Computed values

Within BEEF-vdW, rhombohedral GaAl6N4As3 [R3m, rhombohedral] is found to have an electronic density of states near the Fermi level (within about 0.4 eV) of 0.122 states/eV per atom.
tetragonal Nb5MoSn2 [P-4m2, tetragonal] was studied in WC (remark: doubtful: it includes the strain energy of another functional's geometry), where its formation enthalpy equals -0.2 eV/atom.
cubic Ir3GaC [Pm-3m, cubic] was studied in r2SCAN, where its formation enthalpy equals 0.3 eV/atom.
monoclinic CsPbH [P21/m, monoclinic] was studied in PBEsol, where its calculated band-gap energy equals 0.3 eV.
trigonal CdTe [P-3m1, trigonal] was studied in r2SCAN+D3(BJ), where its bulk modulus B equals 23 GPa. In the lab, CdTe (zincblende, F-43m) shows a bulk modulus of 42 GPa.
Within HSE06, rhombohedral Zr5Zn2C3 [R-3m, rhombohedral] is found to have a calculated band-gap energy of 0.0 eV.
orthorhombic PdSn [Pnma, orthorhombic] was studied in PBEsol, where its volume per atom equals 19 Å³ per atom. When it is measured, the volume is 18.74 Å³/atom (diffraction).
orthorhombic TaSi [Cmmm, orthorhombic] was studied in LAK, where its volume per atom equals 16 Å³ per atom.
Within PBEsol, orthorhombic InGaSbAs [Pmm2, orthorhombic] is found to have a formation enthalpy of -0.1 eV/atom.
tetragonal CsFe2Sb2 [I4/mmm, tetragonal] was studied in r2SCAN (remark: doubtful), where its C11 equals 31.88 GPa, its C12 equals 44.93 GPa, its C13 equals 27.39 GPa, its C33 equals 76.78 GPa and its C44 equals 30.55 GPa.
Within SevenNet-l3i5 (machine-learned potential), hexagonal Sc2Co3Fe [P63/mmc, hexagonal] is found to have a volume per atom of 14 Å³ per atom.
Within PBEsol, trigonal Cd3Mg3S2Se4 [P3m1, trigonal] ([11-20] axis strained uniaxially by -1%) is found to have an electron band mass of 0.15 m₀.
tetragonal Dy4SiSe3 [I4/mmm, tetragonal] was studied in PET-OMat-S (machine-learned potential), where its shear modulus (VRH average) equals 41.95 GPa, its isotropic Young's modulus in the Voigt–Reuss–Hill (VRH) scheme equals 105.9 GPa, its C11 equals 191.3 GPa, its C12 equals 19.00 GPa, its C13 equals 19.50 GPa and its C33 equals 171.0 GPa.
Within HSE06, K5AgO2Se [P4/mmm] is found to have a lattice parameter a of 5.278 angstrom, a lattice parameter c of 9.269 angstrom, a density of 2.664 g cm⁻³, a ⟨d_NN⟩ of 2.532 angstrom, a shortest O–neighbor distance in the first coordination shell of 2.011 angstrom and a maximum first-shell O–neighbour separation r_max of 2.011 angstrom.
Within r2SCAN, tetragonal Ca2Sn2SeS3 [I4/mmm, tetragonal] is found to have a volume per atom of 25 Å³ per atom.
Within PBEsol, tetragonal Ta2Co [I4/mcm, tetragonal] is found to have a volume per atom of 15 Å³ per atom. Experiment gives it a volume of 15.49 Å³/atom (diffraction).